DFT results

We ran r²SCAN+U on TiCuGdLaO6 (P1, triclinic) (remark: the magnetic order is undecided) and found that its largest atomic moment is 6.85 μB, its magnetisation is 0.68 T and its lead of parallel spins over the best other order is -59 meV per magnetic atom.
We ran r2SCAN on Zn9Fe4 (I-43m, cubic) and found that its largest atomic moment is 2.92 μB, its magnetisation is 0.69 T, its size of the spin polarisation at Fermi level is 8 % and its lead of parallel spins over the best other order is 7 meV per magnetic atom.
When NiMgP2O7 (P21, monoclinic) is calculated with r²SCAN+U, the largest atomic moment is 1.73 μB, the magnetisation is 0.00 T and the lead of parallel spins over the best other order is -3 meV per magnetic atom.
When W4VGd3Na2O20 (I-4, tetragonal) is calculated with r2SCAN (remark: the magnetic order is undecided), the largest atomic moment is 6.89 μB, the magnetisation is 0.21 T and the lead of parallel spins over the best other order is 0.0 meV per magnetic atom.
When Co4FeSi (P3m1, trigonal) is calculated with r2SCAN, the largest atomic moment is 3.02 μB, the magnetisation is 1.71 T, the size of the spin polarisation at Fermi level is 57 % and the lead of parallel spins over the best other order is 90 meV per magnetic atom.
When spinel cobalt rhodite is calculated with r²SCAN+U, the largest atomic moment is 2.48 μB, the magnetisation is 0.00 T and the lead of parallel spins over the best other order is -6 meV per magnetic atom. In experiments on it, the ordered moment is 3.11 μB (for Co, at 4 K, by neutron diffraction, on a powder).
We ran r²SCAN+U on CrB4O6N (F-43m, cubic) and found that its largest atomic moment is 2.38 μB, its magnetisation is 0.00 T and its lead of parallel spins over the best other order is -9 meV per magnetic atom.
We ran r2SCAN on LaSr2 (P4/nmm, tetragonal) and found that its largest atomic moment is 0.06 μB, its magnetisation is 0.00 T, its size of the spin polarisation at Fermi level is 0.00 % and its lead of parallel spins over the best other order is -38 meV per magnetic atom.